Simulation summary

compound	space group	system	method	result	experiment
ScGa2AlN4	P-4m2	-2% biaxial strain in the (110) plane	r²SCAN	a-axis lattice constant 3.236 Å; lattice constant c 8.942 Å; calculated density 4.747 g/cm^3; mean nearest-neighbour distance 1.947 Å; shortest center-to-vertex distance in the N coordination polyhedron 1.896 Å; largest N–ligand distance in the first coordination shell 2.060 Å	-
Cu₂STe₂	C2/m	-1.5% isotropic strain within the (001) plane	r²SCAN	a-axis lattice constant 16.47 Å; unit cell dimension b 3.894 Å; lattice constant c 6.996 Å; calculated density 6.138 g/cm^3; mean nearest-neighbour distance 2.389 Å; shortest center-to-vertex distance in the S coordination polyhedron 2.247 Å	-
defect chalcopyrite CdIn2Te4	I-4	at 1 GPa	r²SCAN	a-axis lattice constant 6.279 Å; lattice constant c 12.45 Å; calculated density 5.766 g/cm^3; mean nearest-neighbour distance 2.805 Å; shortest center-to-vertex distance in the In coordination polyhedron 2.799 Å; largest In–ligand distance in the first coordination shell 2.810 Å	CdIn2Te4 (defect chalcopyrite, I-4) at ambient pressure: density = 5.9 g/cm³; CdIn2Te4 (thiogallate, I-4) at ambient pressure: a = 6.205, c = 12.4 Å
Rh₅Ni intermetallic	P4/mmm	uniaxially strained by +1% along [001]	r²SCAN	a-axis lattice constant 2.670 Å; lattice constant c 11.15 Å; calculated density 11.97 g/cm^3; mean nearest-neighbour distance 2.618 Å; shortest center-to-vertex distance in the Ni coordination polyhedron 2.565 Å; largest Ni–ligand distance in the first coordination shell 2.670 Å	-
LaAuS₂ (lanthanum gold sulfide)	Pnnm	-	HSE06	a-axis lattice constant 6.335 Å; unit cell dimension b 7.330 Å; lattice constant c 4.447 Å; calculated density 6.433 g/cm^3; mean nearest-neighbour distance 2.466 Å	-
SnSi7	P-4m2	-	r²SCAN	a-axis lattice constant 3.940 Å; lattice constant c 11.19 Å; calculated density 3.015 g/cm^3; mean nearest-neighbour distance 2.394 Å; shortest center-to-vertex distance in the Si coordination polyhedron 2.368 Å; largest Si–ligand distance in the first coordination shell 2.543 Å	-
BeS (beryllium sulfide)	P3̄m1	-	HSE06+D3	a-axis lattice constant 3.443 Å; lattice constant c 6.148 Å; calculated density 2.161 g/cm^3; mean nearest-neighbour distance 2.076 Å; shortest center-to-vertex distance in the Be coordination polyhedron 2.076 Å; largest Be–ligand distance in the first coordination shell 2.181 Å	BeS (cubic, F-43m): density = 2.36 g/cm³ (298 K)
TiMo5IrAg	Pmm2	-	GGA-PBEsol	a-axis lattice constant 4.964 Å; unit cell dimension b 4.988 Å; lattice constant c 4.947 Å; calculated density 11.22 g/cm^3; mean nearest-neighbour distance 2.505 Å	-
BaSrAg2Sb2	P-3m1	-	HSE06	a-axis lattice constant 4.833 Å; lattice constant c 8.971 Å; calculated density 6.261 g/cm^3; mean nearest-neighbour distance 3.045 Å; average nearest-neighbor distance around Sb (CN = 3) 2.792 Å	-
C₂HfSi	P6₃mc	external pressure of 2.5 GPa	r²SCAN	a-axis lattice constant 3.344 Å; lattice constant c 10.68 Å; calculated density 7.405 g/cm^3; mean nearest-neighbour distance 1.938 Å; shortest center-to-vertex distance in the Hf coordination polyhedron 2.071 Å; largest Hf–ligand distance in the first coordination shell 2.223 Å	-
stannite-type Cu₂GeS₄Zn	-	uniaxially strained by +2.4% along [001]	HSE06	a-axis lattice constant 5.263 Å; lattice constant c 10.99 Å; calculated density 4.291 g/cm^3; mean nearest-neighbour distance 2.280 Å; shortest center-to-vertex distance in the S coordination polyhedron 2.246 Å; largest S–ligand distance in the first coordination shell 2.366 Å	unstrained Cu2GeS4Zn (stannite, I-42m): a = 5.342, c = 10.513 Å (300 K), density = 4.354 g/cm³ (300 K, X-ray)
CV₂	P3̄m1	-	r²SCAN	a-axis lattice constant 2.877 Å; lattice constant c 4.502 Å; calculated density 5.861 g/cm^3; mean nearest-neighbour distance 2.017 Å; shortest center-to-vertex distance in the V coordination polyhedron 2.017 Å; largest V–ligand distance in the first coordination shell 2.017 Å	a = 2.9, c = 4.587 Å (Mo2C type), density = 5.75 g/cm³ (Mo2C type, x-ray)
TlScF₆ (thallium scandium fluoride)	R3̄	external pressure of 10 GPa	HSE06	a-axis lattice constant 4.868 Å; lattice constant c 14.67 Å; calculated density 6.013 g/cm^3; mean nearest-neighbour distance 2.003 Å; shortest center-to-vertex distance in the Sc coordination polyhedron 1.986 Å; largest Sc–ligand distance in the first coordination shell 1.986 Å	-
KLaRbTe₄Y	P2/m	-0.8% isotropic strain within the (001) plane	HSE06	a-axis lattice constant 7.922 Å; unit cell dimension b 4.574 Å; lattice constant c 8.846 Å; calculated density 4.684 g/cm^3; mean nearest-neighbour distance 3.255 Å; shortest center-to-vertex distance in the La coordination polyhedron 3.207 Å	-
CdPb₂S₃ (cadmium lead sulfide)	Immm	+1.6% isotropic strain within the (001) plane	r²SCAN	a-axis lattice constant 4.120 Å; unit cell dimension b 5.988 Å; lattice constant c 12.17 Å; calculated density 6.893 g/cm^3; mean nearest-neighbour distance 2.812 Å; shortest center-to-vertex distance in the S coordination polyhedron 2.738 Å	-
tetragonal perovskite O₃RuSr	I4/mcm	uniaxially strained by -1% along [001]	r²SCAN	a-axis lattice constant 5.532 Å; lattice constant c 7.897 Å; calculated density 6.505 g/cm^3; mean nearest-neighbour distance 2.094 Å; shortest center-to-vertex distance in the O coordination polyhedron 1.974 Å; largest O–ligand distance in the first coordination shell 1.984 Å	unstrained O3RuSr (orthorhombic, Pnma): density = 6.484 g/cm³
AsGaIn₃PSb₂	Cm	-1% isotropic strain within the (001) plane	r²SCAN	a-axis lattice constant 14.30 Å; unit cell dimension b 4.321 Å; lattice constant c 7.636 Å; calculated density 5.449 g/cm^3; mean nearest-neighbour distance 2.555 Å; shortest center-to-vertex distance in the In coordination polyhedron 2.612 Å	-
ClCsO₂	Cmcm	-	r²SCAN	a-axis lattice constant 6.570 Å; unit cell dimension b 6.641 Å; lattice constant c 8.476 Å; calculated density 3.599 g/cm^3; mean nearest-neighbour distance 1.961 Å	-
Ni₂CuAl₃ intermetallic	Cmmm	external pressure of 20 GPa	r²SCAN	a-axis lattice constant 3.939 Å; unit cell dimension b 11.83 Å; lattice constant c 2.818 Å; calculated density 6.623 g/cm^3; mean nearest-neighbour distance 2.404 Å; shortest center-to-vertex distance in the Al coordination polyhedron 2.397 Å	-
Hf₂Mn₃Ga intermetallic	R3̄m	-	r²SCAN	a-axis lattice constant 4.878 Å; lattice constant c 12.50 Å; calculated density 11.44 g/cm^3; mean nearest-neighbour distance 2.590 Å; shortest center-to-vertex distance in the Hf coordination polyhedron 2.856 Å; largest Hf–ligand distance in the first coordination shell 3.059 Å	-
Mg₃Hf₂ intermetallic	R3̄m	-	r²SCAN	a-axis lattice constant 3.195 Å; lattice constant c 38.48 Å; calculated density 6.297 g/cm^3; mean nearest-neighbour distance 3.113 Å	-
BaMg₂Bi₂ intermetallic	I4/mmm	-	r²SCAN	a-axis lattice constant 4.655 Å; lattice constant c 15.06 Å; calculated density 6.148 g/cm^3; mean nearest-neighbour distance 3.129 Å	BaMg2Bi2 (Al2CaSi2 type, P-3m1): density = 5.95 g/cm³ (X-ray density)
PbN3Cl	P21/m	-	r²SCAN	a-axis lattice constant 5.416 Å; unit cell dimension b 4.247 Å; lattice constant c 7.599 Å; calculated density 5.507 g/cm^3; mean nearest-neighbour distance 1.841 Å; lattice parameter β (conventional cell) 100.8 °	-
Cd2TiSe2S2	Fmm2	-	r²SCAN	a-axis lattice constant 8.304 Å; unit cell dimension b 8.539 Å; lattice constant c 10.85 Å; calculated density 4.270 g/cm^3; mean nearest-neighbour distance 2.386 Å	-
rock-salt HfN	-	uniaxially strained by +0.8% along [111]	r²SCAN	a-axis lattice constant 4.530 Å; calculated density 13.75 g/cm^3; mean nearest-neighbour distance 2.265 Å; shortest center-to-vertex distance in the Hf coordination polyhedron 2.265 Å; largest Hf–ligand distance in the first coordination shell 2.265 Å; mean lateral strain ε_lat -0.247 %	unstrained HfN (cubic, Fm-3m): a = 4.526 Å; unstrained HfN (fcc, Fm-3m): density = 13.84 g/cm³ (theoretical density)
HfAuGa intermetallic	F4̄3m	-	r²SCAN	a-axis lattice constant 6.213 Å; calculated density 12.33 g/cm^3; mean nearest-neighbour distance 2.690 Å	-
MgZn3S3Se	Amm2	-1% biaxial strain in the (001) plane	r²SCAN	a-axis lattice constant 3.866 Å; unit cell dimension b 7.744 Å; lattice constant c 11.20 Å; calculated density 3.918 g/cm^3; mean nearest-neighbour distance 2.353 Å; shortest center-to-vertex distance in the Se coordination polyhedron 2.439 Å	-
wurtzite BeTe	P6₃mc	+2.4% isotropic strain within the (0001) plane	r²SCAN	a-axis lattice constant 4.085 Å; lattice constant c 6.543 Å; calculated density 4.798 g/cm^3; mean nearest-neighbour distance 2.463 Å; shortest center-to-vertex distance in the Be coordination polyhedron 2.463 Å; largest Be–ligand distance in the first coordination shell 2.493 Å	unstrained BeTe (zincblende, F-43m): density = 5.09 g/cm³ (calculated density)
HgS₄Te₂Zn₅	R3	-	HSE06	a-axis lattice constant 7.025 Å; lattice constant c 20.00 Å; calculated density 5.310 g/cm^3; mean nearest-neighbour distance 2.417 Å; shortest center-to-vertex distance in the Zn coordination polyhedron 2.332 Å; largest Zn–ligand distance in the first coordination shell 2.665 Å	-
GeP₂	Pa3̄	external pressure of 4 GPa	r²SCAN	a-axis lattice constant 5.882 Å; calculated density 4.391 g/cm^3; mean nearest-neighbour distance 2.239 Å; shortest center-to-vertex distance in the Ge coordination polyhedron 2.485 Å; largest Ge–ligand distance in the first coordination shell 2.485 Å; relative change in volume ΔV/V0 -4.215 %	-
GeO₅Y₂	Cmc2₁	-1% isotropic strain within the (001) plane	r²SCAN	a-axis lattice constant 14.71 Å; unit cell dimension b 5.416 Å; lattice constant c 5.294 Å; calculated density 5.204 g/cm^3; mean nearest-neighbour distance 1.961 Å; shortest center-to-vertex distance in the Y coordination polyhedron 2.182 Å	unstrained GeO5Y2 (phase not stated): density = 4.83 g/cm³
2H-BaNiO3	P63/mmc	+1% biaxial strain in the (0001) plane	r²SCAN	a-axis lattice constant 5.706 Å; lattice constant c 4.767 Å; calculated density 6.030 g/cm^3; mean nearest-neighbour distance 2.067 Å; shortest center-to-vertex distance in the Ba coordination polyhedron 2.860 Å; largest Ba–ligand distance in the first coordination shell 3.020 Å	unstrained BaNiO3 (P63/mmc): a = 5.625, c = 4.82 Å (powder X-ray diffraction)